Experimentally, In0.25Ga0.75N (alloy, wurtzite, P63mc) has a band gap of 2.71 eV (film, spectroscopic ellipsometry). According to HSE06 hybrid DFT, ordered In0.25Ga0.75N [P-4m2, #115] (under uniaxial strain of +2.25% in the [100] direction, other dimensions fixed) has a calculated bandgap energy of 1.85 eV.

At the r2SCAN meta-GGA level, TiNb2Mn3 [P4/mmm, #123] shows a calculated bandgap energy of 0.00 eV.

At the HISS+SOC level, Ba2SrCaAu [P4/mmm, #123] shows a calculated bandgap energy of 0.00 eV.

As measured, Ti (Im-3m) has a band gap of 0 eV (β (bcc), metallic, no gap). According to HSE06 hybrid DFT, beta-Ti has a calculated bandgap energy of 0.00 eV.

At the HSE06 hybrid DFT level, MgZrN2 [R-3m, #166] (-3% (0001) biaxial strain) shows a calculated bandgap energy of 1.71 eV.

Experimentally, C (Fd-3m) has a band gap of 5.5 eV (diamond, bulk). According to HSE06 hybrid DFT, diamond (C) has a calculated bandgap energy of 5.37 eV.

Measurements on GaP0.5As0.5 (alloy, F-43m) find a band gap of 2.0 eV (300 K). At the r2SCAN+D3(BJ) level, CuPt-ordered GaP0.5As0.5 [R3m, #160] shows a calculated bandgap energy of 1.50 eV.

According to RS-DDH, ilmenite-type ZnGeO3 [R-3] (+3% biaxial strain in the (11-20) plane, other dimensions held) has a calculated bandgap energy of 4.54 eV.